DFT results

## AgCuIn4 (I422)
DFT (PBE) results
average volume per atom: 22.2 Å³ per atom

## AlGaPAs (I212121)
DFT (LDA) results
average volume per atom: 21.0 Å³ per atom

## orthorhombic cesium lead tribromide
DFT (PBEsol) results
average volume per atom: 36.7 Å³ per atom
lab value: volume 39.66 Å³/atom (293 K, diffraction)

## CoPt2Si6 (Immm)
DFT (PBEsol) results
average volume per atom: 14.6 Å³ per atom